## monoclinic Zn3Cd3SeTe5 (P2/m)
LDA results
cell volume per atom: 23.7 Å3/atom

## Mo3C2 (Cmcm), on the lattice of Fe3C2
HISS results
remark: doubtful: it relaxed to a cell whose proportions differ from the given one's by over 8%
density of electronic states g(E) within roughly 0.2 eV on either side of the Fermi level: 0.260 states/eV per atom

## Sc2Ge3S3Te3 (R3m)
MS1 results
density of electronic states g(E) within roughly 0.4 eV on either side of the Fermi level: 0.216 states/eV per atom

## orthorhombic Sc5SbTe4 (Immm), same cell size and shape as Sc5AsTe4
HSE results
theoretical bandgap: 0.00 eV

## Pb2HgS2Cl2 (C2/m), +1% biaxial strain in the (001) plane
HSE results
distance from chlorine to the furthest atom in its first coordination sphere: 3.789 Å
ε_⊥ (normal to the (001) plane): 0.178 %

## cubic PbTh (Pm-3m)
PBEsol+SOC results
cell volume per atom: 29.0 Å3/atom
experimental value: PbTh (I41/amd): volume 29.15 Å³/atom (diffraction)

## hexagonal BiAuCa (P63mc), +1.5% isotropic strain within the (0001) plane
r²SCAN results
cell volume per atom: 26.7 Å3/atom
experimental value: unstrained BiAuCa (F-43m): volume 26.80 Å³/atom (diffraction)

## CaIrCoSi2 (C2)
MACE-MPA-0 (machine-learned potential) results
cell volume per atom: 16.0 Å3/atom

## monoclinic Sb8Se5STe6 (Cm), under uniaxial strain of +3% in the [100] direction
vdW-DF-cx results
theoretical bandgap: 0.47 eV

## tetragonal Ni4Ir3W (I4/mmm), same cell size and shape as WCo3Ni4
GGA-PBEsol results
density of electronic states g(E) within roughly 0.2 eV on either side of the Fermi level: 0.861 states/eV per atom

## LaCuO3 (Pm-3m)
SevenNet-l3i5 (machine-learned potential) results
ΔE_f: -1.98 eV per atom

## rhombohedral ZnHg2MgTe4 (R3m)
r²SCAN results
cell volume per atom: 33.3 Å3/atom

## CO2 (P42/mnm), at 0.5 GPa
HSE06+D3 results
length of lattice vector c: 4.743 Å
ρ: 1.703 g/cm3
mean distance to the closest neighbouring atom: 1.162 Å
shortest center-to-vertex distance in the C coordination polyhedron: 1.162 Å
distance from carbon to the furthest atom in its first coordination sphere: 1.162 Å
ΔV/V: -5.678 %
experimental value: CO2 (solid, Pa-3) at ambient pressure: density 1.627 g/cm³ (143 K)

## monoclinic In3AlAg6 (Cm)
r²SCAN results
remark: doubtful
density of electronic states g(E) within roughly 0.2 eV on either side of the Fermi level: 0.301 states/eV per atom

## tetragonal Sn2Co4MnTi (P4/nmm)
v2-sregTM results
net magnetization: 0.88 μ_B/atom

## tetragonal platinum monoxide (PtO) (P42/m)
r²SCAN results
ρ: 14.41 g/cm3
mean distance to the closest neighbouring atom: 2.067 Å
a: 5.768 Å
length of lattice vector c: 5.848 Å
avg. NN distance at the O site (4 neighbors): 2.083 Å
experimental value: PtO (tetragonal, P42/mmc): density 14.1 g/cm³ (298 K)

## PtPdSb4 (P4/mmm)
PET-OMat-S (machine-learned potential) results
G_VRH: 15.68 GPa
Hill Young's modulus E_H: 44.71 GPa
elastic tensor component C11: 123.2 GPa
elastic tensor component C12: 99.42 GPa
elastic tensor component C13: 80.52 GPa
elastic tensor component C33: 139.0 GPa

## monoclinic Mn2Sc2CSi2 (C2/m), NM calculation
GGA-PBEsol results
cell volume per atom: 13.6 Å3/atom

## monoclinic As4S2TeSeCl4 (Cm)
PET-OMat-S+D3(BJ) (machine-learned potential) results
remark: doubtful: it relaxed to a cell whose proportions differ from the given one's by over 8%
ΔE_f: -0.49 eV per atom

## In4AlPAs4 (Cm), +1% biaxial strain in the (001) plane
r²SCAN results
distance from phosphorus to the furthest atom in its first coordination sphere: 2.591 Å
ε_⊥ (normal to the (001) plane): -0.876 %

## monoclinic Hf3IrCoSi4 (Cm)
r²SCAN results
ΔE_f: -0.76 eV per atom

## triclinic C7H5NO5 (P-1), -1.5% isotropic strain within the (001) plane
HSE06+D3 results
distance from hydrogen to the furthest atom in its first coordination sphere: 1.081 Å

## Bi4P3Se (Pm)
GGA-PBEsol results
remark: without LO-TO splitting
highest phonon wavenumber at q = 0 (without LO–TO splitting): 252 cm-1

## CsVCl3 (P63/mmc), +1% biaxial strain in the (0001) plane
r²SCAN results
remark: doubtful: the run may have ended in a false, metastable or unconverged electronic or spin state
a: 7.412 Å
length of lattice vector c: 5.753 Å
ρ: 3.521 g/cm3
mean distance to the closest neighbouring atom: 2.704 Å
shortest center-to-vertex distance in the Cl coordination polyhedron: 2.463 Å
distance from chlorine to the furthest atom in its first coordination sphere: 2.463 Å
experimental value: unstrained CsVCl3 (hexagonal, CsNiCl3 type, P63/mmc): a = 7.23, c = 6.03 Å